First-principles data

When Na2Ti3O7 (P21/m) is calculated with PET-MAD (a learned potential that was trained on r2SCAN), at its own relaxed structure and not DFT's, the average volume per atom is 12 Å³/atom. Experiment gives it a volume of 12.16 Å³/atom (diffraction).